DFT results

| compound | space group | case | lab value | method | remark | result |
|---|---|---|---|---|---|---|
| wurtzite gallium arsenide | - | -1.5% isotropic strain within the (0001) plane | unstrained GaAs (P63mc): a = 3.989, c = 6.564 Å (powder); unstrained GaAs (zincblende, F-43m): density = 5.32 g/cm³ (300 K) | GGA-PBE | - | length of lattice vector a 3.991 Å; lattice parameter c 6.713 Å; ρ_calc 5.189 g/cc; mean NN distance 2.460 Å; minimum first-shell distance around Ga 2.460 Å; maximum first-shell bond length around gallium 2.493 Å |
| VGe2Sb | P3m1 | - | - | r2SCAN+rVV10 | doubtful: it includes the strain energy of another functional's geometry | E_form 0.32 eV per atom |